monoclinic Ga$_3$In$_2$P$_5$ [Cm], under uniaxial strain of -2.4% in the [010] direction by HSE -> V/N 22.1 Å³ per atom
trigonal ZnPb$_3$S$_2$Te$_2$ [P3m1] by GGA-PBEsol -> ρ 6.064 g/cm3, mean nearest-neighbor separation 2.717 Å, lattice constant a 4.341 Å, length of lattice vector c 16.89 Å, average of the 4 shortest interatomic distances from the Pb site 2.945 Å
trirutile lithium hexafluorotitanate, 6 GPa by GGA-PBEsol -> lattice constant a 4.505 Å, length of lattice vector c 8.642 Å, ρ 3.328 g/cm3, mean nearest-neighbor separation 1.877 Å, min. F–1NN distance 1.862 Å, distance from F to its farthest first-shell neighbor 1.990 Å [measured: Li2TiF6 (trirutile, P42/mnm) at ambient pressure: a = 4.63 Å]
trigonal Co$_5$Ge [P$\bar{3}$m1], 2.5 GPa by HSE -> net magnetic moment μ 1.65 μB/atom
tetragonal GaZn$_8$Ti$_{10}$Ge [I4/mmm] by SG4 -> density of states within about 0.4 eV of the Fermi energy 0.951 states/eV per atom
orthorhombic In$_3$S$_4$ [Cmmm], under uniaxial strain of -2% in the [010] direction by GGA-PBEsol -> V/N 22.1 Å³ per atom [measured: unstrained In3S4 (Fd-3m): volume = 22.02 Å³/atom (diffraction)]
chalcopyrite BeGeN$_2$ by MACE-MPA-0 (machine-learned potential) -> G$_{VRH}$ 143.9 GPa, VRH-averaged elastic modulus E 347.6 GPa, c$_{11}$ 313.3 GPa, c$_{12}$ 138.1 GPa, c$_{13}$ 141.1 GPa, c$_{33}$ 313.5 GPa
tetragonal CuEuAs [I4$_1$md] by PET-OMat-S (machine-learned potential) -> V/N 21.3 Å³ per atom